{"formula": "orthorhombic beryllium silicon nitride", "xc": "PBE+D3", "elastic constant C33 [GPa]": 524, "elastic constant C44 [GPa]": 158, "elastic constant C66 [GPa]": 185}
{"formula": "monoclinic zirconium oxide", "xc": "DFT-LDA", "elastic constant C33 [GPa]": 244, "elastic constant C44 [GPa]": 95.6, "elastic constant C66 [GPa]": 141}
{"formula": "rock-salt AgCl", "sg": "Fm-3m", "xc": "revPBE", "elastic constant C33 [GPa]": 36.7, "elastic constant C44 [GPa]": 6.9, "elastic constant C66 [GPa]": 6.9, "experiment": "C44 = 6.16 GPa (rock-salt, single crystal, 300 K)"}
{"formula": "Re2P", "sg": "Pnma", "xc": "optB88-vdW", "elastic constant C33 [GPa]": 479, "elastic constant C44 [GPa]": 194, "elastic constant C66 [GPa]": 168}
{"formula": "lanthanum zirconate pyrochlore", "xc": "rev-vdW-DF2", "elastic constant C33 [GPa]": 270, "elastic constant C44 [GPa]": 89.4, "elastic constant C66 [GPa]": 89.4}
{"formula": "zinc(II) oxide", "xc": "revPBE", "elastic constant C33 [GPa]": 189, "elastic constant C44 [GPa]": 37.1, "elastic constant C66 [GPa]": 41.2, "experiment": "C33 = 211 GPa, C44 = 42.5 GPa (at room temperature, on a single crystal), C66 = 43.9 GPa (wurtzite, single crystal)"}
{"formula": "YCu2", "sg": "#74", "xc": "RPBE", "elastic constant C33 [GPa]": 109, "elastic constant C44 [GPa]": 14.7, "elastic constant C66 [GPa]": 15.5}
{"formula": "molybdenum borocarbide", "sg": "#63", "xc": "optB88-vdW", "elastic constant C33 [GPa]": 550, "elastic constant C44 [GPa]": 161, "elastic constant C66 [GPa]": 168}
{"formula": "rutile MgF2", "sg": "P42/mnm", "xc": "optB86b-vdW", "elastic constant C33 [GPa]": 197, "elastic constant C44 [GPa]": 53.3, "elastic constant C66 [GPa]": 94.4, "experiment": "C33 = 201 GPa (single crystal), C44 = 56.4 GPa (tetragonal, single crystal, 298 K), C66 = 95.5 GPa (tetragonal, single crystal, 298 K)"}
{"formula": "orthorhombic cobalt monophosphide", "xc": "HSEsol", "elastic constant C33 [GPa]": 370, "elastic constant C44 [GPa]": 123, "elastic constant C66 [GPa]": 137}
{"formula": "C54 TiSi2", "sg": "Fddd", "xc": "OFR2", "elastic constant C33 [GPa]": 415, "elastic constant C44 [GPa]": 75.3, "elastic constant C66 [GPa]": 119}
{"formula": "rutile nickel difluoride", "xc": "revPBE", "elastic constant C33 [GPa]": 180, "elastic constant C44 [GPa]": 38.0, "elastic constant C66 [GPa]": 76.6, "experiment": "C33 = 220.8 GPa (300 K, ultrasonic pulse superposition), C44 = 46.5 GPa (300 K, ultrasonic pulse superposition), C66 = 99.4 GPa (300 K, ultrasonic pulse superposition)"}
{"formula": "olivine cobalt(II) orthosilicate", "xc": "r2SCAN meta-GGA", "elastic constant C33 [GPa]": 308, "elastic constant C44 [GPa]": 67.3, "elastic constant C66 [GPa]": 51.1}
{"formula": "hcp holmium", "sg": "#194", "xc": "revPBE+D3", "elastic constant C33 [GPa]": 91.6, "elastic constant C44 [GPa]": 28.6, "elastic constant C66 [GPa]": 28.7, "experiment": "C33 = 79.6 GPa (hexagonal, single crystal, 298 K), C44 = 26.1 GPa (hcp, 300 K)"}
{"formula": "zircon-type holmium orthophosphate", "xc": "DFT (PBE)", "elastic constant C33 [GPa]": 357, "elastic constant C44 [GPa]": 72.4, "elastic constant C66 [GPa]": 19.7}
{"formula": "bcc barium metal", "xc": "HSE06 hybrid DFT", "elastic constant C33 [GPa]": 11.3, "elastic constant C44 [GPa]": 10.1, "elastic constant C66 [GPa]": 10.1, "experiment": "C44 = 9.5 GPa (300 K, inelastic neutron scattering)"}
{"formula": "C15 yttrium dialuminide", "xc": "B3LYP", "elastic constant C33 [GPa]": 171, "elastic constant C44 [GPa]": 54.6, "elastic constant C66 [GPa]": 54.6}
{"formula": "gadolinium aluminate perovskite", "sg": "#62", "xc": "vdW-DF3-opt2", "elastic constant C33 [GPa]": 370, "elastic constant C44 [GPa]": 137, "elastic constant C66 [GPa]": 150}
{"formula": "yttrium hexaboride", "sg": "#221", "xc": "BLYP", "elastic constant C33 [GPa]": 437, "elastic constant C44 [GPa]": 35.7, "elastic constant C66 [GPa]": 35.7}
{"formula": "rock-salt sodium bromide", "sg": "#225", "xc": "PBE+D3", "elastic constant C33 [GPa]": 51.8, "elastic constant C44 [GPa]": 10.0, "elastic constant C66 [GPa]": 10.0, "experiment": "C44 = 9.7 GPa (rock-salt, single crystal, 293 K)"}
{"formula": "chalcopyrite silver gallium diselenide", "sg": "#122", "xc": "r2SCANh", "elastic constant C33 [GPa]": 68.2, "elastic constant C44 [GPa]": 21.7, "elastic constant C66 [GPa]": 27.4, "experiment": "C33 = 70.7 GPa (inelastic neutron scattering), C44 = 21.2 GPa (inelastic neutron scattering), C66 = 24.7 GPa (inelastic neutron scattering)"}
{"formula": "titanium tin carbide MAX phase", "sg": "#194", "xc": "LAK", "elastic constant C33 [GPa]": 275, "elastic constant C44 [GPa]": 101, "elastic constant C66 [GPa]": 94.5}
{"formula": "karrooite (magnesium dititanate)", "xc": "revTPSS", "elastic constant C33 [GPa]": 255, "elastic constant C44 [GPa]": 78.5, "elastic constant C66 [GPa]": 50.6}
{"formula": "NaTl-type LiIn", "xc": "rev-vdW-DF2", "elastic constant C33 [GPa]": 36.0, "elastic constant C44 [GPa]": 26.2, "elastic constant C66 [GPa]": 26.2, "experiment": "C44 = 26.36 GPa (single crystal, 293 K, ultrasonic)"}
{"formula": "calcia", "xc": "vdW-DF3-opt2", "elastic constant C33 [GPa]": 231, "elastic constant C44 [GPa]": 77.3, "elastic constant C66 [GPa]": 77.3, "experiment": "C44 = 81 GPa (NaCl type, single crystal, 298 K, adiabatic)"}
{"formula": "Re2C", "sg": "#194", "xc": "revPBE", "elastic constant C33 [GPa]": 917, "elastic constant C44 [GPa]": 245, "elastic constant C66 [GPa]": 248}
{"formula": "L12 CoPt3", "xc": "BLYP", "elastic constant C33 [GPa]": 259, "elastic constant C44 [GPa]": 75.8, "elastic constant C66 [GPa]": 75.8, "experiment": "C44 = 102 GPa (L12 ordered (Cu3Au type), single crystal, 300 K, inelastic neutron scattering)"}
{"formula": "CuAl2-type Zr2Ni", "xc": "vdW-DF-cx", "elastic constant C33 [GPa]": 173, "elastic constant C44 [GPa]": 27.8, "elastic constant C66 [GPa]": 9.8, "experiment": "C33 = 144.8 GPa (single crystal, 293 K), C44 = 23.99 GPa (single crystal, 293 K), C66 = 9.66 GPa (single crystal, 293 K)"}
{"formula": "FeOCl", "sg": "Pmmn", "xc": "rev-vdW-DF2", "elastic constant C33 [GPa]": 31.0, "elastic constant C44 [GPa]": 11.7, "elastic constant C66 [GPa]": 46.3}
{"formula": "beryllium", "sg": "#194", "xc": "r2SCAN+D4", "elastic constant C33 [GPa]": 406, "elastic constant C44 [GPa]": 176, "elastic constant C66 [GPa]": 153, "experiment": "C33 = 336.4 GPa (single crystal, 298 K, adiabatic), C44 = 154.9 GPa (hcp, single crystal, 298 K), C66 = 132.8 GPa"}
{"formula": "monticellite (calcium magnesium orthosilicate)", "sg": "#62", "xc": "vdW-DF3-opt2", "elastic constant C33 [GPa]": 224, "elastic constant C44 [GPa]": 61.4, "elastic constant C66 [GPa]": 49.9}
{"formula": "B2 CoAl", "sg": "Pm-3m", "xc": "BLYP", "elastic constant C33 [GPa]": 272, "elastic constant C44 [GPa]": 116, "elastic constant C66 [GPa]": 116}